DFT results

crystal & symmetry & system & method & remark & result & lab value \\
\hline
In3N2P & P3m1 & neutral P vacancy (site 1 of 2), 36-atom cell, from the pure elements & r2SCAN+SOC & doubtful: it includes the strain energy of another functional's geometry & ΔE$_{f}$ 0.42 eV & - \\
6R-TaSe2 & R3m & Te substituting for Ta (site 2 of 2), 1 in 8 & HSE06+D3(BJ) & - & DOS near E$_{F}$ (about ±0.4 eV) 0.372 states/eV per atom & - \\
MgHfPt$_{2}$As$_{2}$ & I-42d & - & mBEEF & - & DOS near E$_{F}$ (about ±0.4 eV) 0.096 states/eV per atom & - \\
Al2MoO6 & P42/mnm & (100) surface, 6.7 Å film & MS1 & doubtful: it includes the strain energy of another functional's geometry & specific surface energy 1.14 J m⁻² & - \\
Zr$_{2}$Sb & I4/mmm & (100) slab, thickness t = 8.2 Å & PET-OMAD-S (machine-learned potential) & - & specific surface energy 1.56 J m⁻² & - \\
Sr$_{4}$HgPb$_{2}$ & R-3m & (11-20) slab, thickness t = 8.5 Å & DFT (PBEsol) & doubtful: the gap is so narrow that the bands may be crossed or inverted & theoretical electronic band gap 0.08 eV & - \\
CuCr2Se4 & I41/amd & Ga substituting for Cu, 1 in 4 & DFT (PBEsol) & - & a 7.283 Å; lattice constant c 10.29 Å; average distance from the dopant site to its 4 nearest neighbors 2.421 Å; volumetric strain based on volume per atom 2.199 % & - \\
MnAu$_{2}$Al & P6$_{3}$/mmc & point defect O$_{\mathrm{i}}$[0], 32-atom host supercell & SOGGA & doubtful & cell spin magnetic moment 33.45 μB & - \\
galena (PbS) & Fm-3m & point defect Bi$_{\mathrm{Pb}}$, substituted fraction x = 1/16 & DFT (r2SCAN) & - & reflectivity at 589 nm 43.25 %; refractive index at 589 nm 4.671; extinction coefficient at 589 nm 0.874; refractive index at 193 nm 0.870; extinction coefficient at 193 nm 1.588 & - \\
ordered W$_{0.5}$Mo$_{0.5}$Se$_{0.5}$Te$_{1.5}$ & Pmm2 & - & rVV10 & - & theoretical largest energy gap near the Fermi level 0.686 eV; theoretical energy gap between occupied and unoccupied states 0.686 eV & - \\
ordered In$_{0.2}$Al$_{0.8}$N & I-4 & (100) slab, thickness t = 3.5 Å & hybrid DFT (HSE06) & - & theoretical min. direct gap 1.452 eV & In0.2Al0.8N (alloy, P63mc): band gap = 4.44 eV (film, in the basal plane, 300 K, spectroscopic ellipsometry) \\
Ge$_{3}$SeTe$_{2}$ & P3m1 & (11-20) slab, thickness t = 10.2 Å & LAK & doubtful: it includes the strain energy of another functional's geometry & specific surface energy 0.27 J m⁻² & - \\